Simulation summary

MACE-MPA-0 (machine-learned potential) gives a (0001) slab of β-tritin tetranitride (3.4 Å thick film) a surface energy of 0.84 J/m2.
HSE gives the (0001) surface of GeS2 [P3221] (9.2 Å film) a theoretical band gap of 2.29 eV. Measurements on bulk GeS2 (phase not stated) find a band gap of 3.4 eV.
GGA-PBE gives a (010) slab of monoclinic Ge2N4Si [P21/m, #11] (7.6 Å thick film) an electron affinity of 4.97 eV.
LDA predicts that the Bi_Se defect (6-fold site) in a sheet of SSb4Se2Te3 (1-in-4 replacement) (remark: doubtful) has a net spin moment of the cell of 0.333 μB and a largest spin moment on one atom of 0.121 μB.
LAK gives the (11-20) surface of Cd2SSe [P3m1] (8.4 Å film) an ionization potential of 6.34 eV.
SevenNet-0 (machine-learned potential) gives In substituting for Ge (site 2 of 2) in Hf6Ni16Ge7 [Fm-3m] (1 in 7) a substitution energy of 0.88 eV.
GGA-PBE predicts that the H_C defect (next to 4 C) in orthorhombic carborundum (SiC) [Pmm2, #25] (+2.4% biaxial strain in the (010) plane, 1/16 doping) has a substitution energy of 1.98 eV.
GGA-PBE gives orthorhombic Ag3Au2Eu [Cmmm, #65] a magnetic moment of 1.18 μB/atom.
GGA-PBE predicts that monoclinic CdSSe2Zn2 [Cm, #8] (remark: without LO-TO splitting) has a highest zone-center phonon of 284 cm-1.
GGA-PBE predicts that orthorhombic Hf3N5Ti2 [Immm, #71] has a density of states within about 0.4 eV of the Fermi level of 0.408 states/eV per atom.
LDA predicts that the (11-20) surface of Si2CGe [P3m1] (5.2 Å film) (remark: doubtful: it includes the strain energy of another functional's geometry) has a surface energy of 0.88 J/m2.
HSE predicts that a (010) slab of monoclinic hafnium dioxide [P21/c, #14] (10.4 Å thick film) (remark: doubtful: the cell's symmetry or starting geometry may have kept it from a lower structure) has a theoretical smallest direct gap of 2.975 eV. Experimentally, bulk HfO2 (monoclinic, P21/c) has a smallest direct gap of 5.61 eV (powder, 300 K, diffuse reflectance).
PET-OMAD-S (machine-learned potential) gives the V_Ag^{0} defect in rhombohedral AgMg [R-3m, #166] (32-atom supercell, Mg-rich conditions) a formation energy of 0.71 eV.
HSE06@PBE predicts that a (010) slab of orthorhombic Si5Sn [Imm2, #44] (H-passivated thin film, t = 17.8 Å) has a theoretical smallest direct gap of 1.095 eV.
rSCAN gives a (110) slab of orthorhombic Al4Cu [Immm, #71] (9.0 Å thick film) a density of states within about 0.2 eV of the Fermi level of 0.375 states/eV per atom.
PBE+D3 predicts that a free-standing 2D crystal of monoclinic Bi2Sb2Se3Te3 [C2/m, #12] (2L) has a theoretical band gap of 0.41 eV.
r²SCAN predicts that W3MoTe4Se4 [Pm] has a density of states within about 0.4 eV of the Fermi level of 0.230 states/eV per atom.
r²SCAN gives the N_O defect in cubic osmium(VI) oxide (OsO3) [Pm-3m, #221] (1-in-24 replacement) a density of states within about 0.4 eV of the Fermi level of 0.336 states/eV per atom.
PET-OMAD-S (machine-learned potential) gives monoclinic AsGaIn4PSb3 [Cm, #8] a longitudinal speed of sound in a polycrystal of 3.748 km/s, a transverse speed of sound in a polycrystal of 1.992 km/s and an elastic Debye temperature of 213.3 K.
HSE06@PBE predicts that a (110) slab of cubic boron nitride (16.7 Å thick film) has a theoretical band gap of 4.01 eV. When bulk BN (cubic, F-43m) is measured, the band gap is 6.36 eV (indirect).
LAK gives orthorhombic FeMnNi2PdPt3 [Amm2, #38] a magnetic moment of 1.34 μB/atom.
HSE06@PBE predicts that α-tin(II) selenide [Pnma, #62] has a theoretical band gap of 1.00 eV. In experiments on it, the band gap is 0.88 eV (polycrystal, 95% dense, UV-Vis-NIR reflectance).
PBE+D3(BJ) gives the V_Cd^{0} defect (site 2 of 2) in rhombohedral Cd6S7Zn [R3, #146] (28-atom supercell, referenced to the pure elements) (remark: doubtful: it includes the strain energy of another functional's geometry) a formation energy of 4.04 eV.
GGA-PBE predicts that the In_Ge defect (3-fold site) in monoclinic C3Ge2Si [Cm, #8] (1-in-12 replacement) has a theoretical gap between filled and empty levels of 0.000 eV.
PET-OMat-S (machine-learned potential) predicts that monoclinic Pb6SSe5 [C2/m, #12] has a bulk modulus of 45 GPa.
GGA-PBE gives orthorhombic Co3Fe2Mn3 [Pmmm, #47] (remark: doubtful) a volume of 10.8 Å³/atom.
PBE+D3(BJ) gives a free-standing 2D crystal of monoclinic In2SeTe [Cm, #8] (1L nanosheet) a cleavage energy of 0.31 J/m2.
SCAN predicts that the Sn_In defect (site 1 of 2) in rhombohedral AlGaIn2S6 [R3, #146] (1-in-6 replacement) (remark: doubtful: the moment doesn't fit the electron count, so bands are partly filled on this k-mesh) has a net spin moment of the cell of 0.875 μB and a largest spin moment on one atom of 0.210 μB.
GGA-PBE predicts that monoclinic AsAuCu2S3Se [Cm, #8] has a mean distance from S to its 4 nearest neighbours of 2.359 Å and a mean distance from Se to its 4 nearest neighbours of 2.513 Å.
GGA-PBEsol gives the O_i^{0} defect in STAS (Al3O14Si2Sr3Ta) (46-atom supercell, referenced to the pure elements) a formation energy of 1.16 eV.
PBE+D3(BJ) predicts that a sheet of SnGeSe4 [P2/m] (3 layers) (remark: doubtful) has a work function of 5.66 eV.
PBE+D3(BJ) predicts that rhombohedral BiI6Sb [R3, #146] has a hole mass (harmonic mean over directions) of 1.361 m_e, a shear modulus (Hill average) of 6.98 GPa, a Young's modulus (Hill average) of 17.50 GPa, an elastic constant C11 of 25.24 GPa and an elastic constant C12 of 7.78 GPa.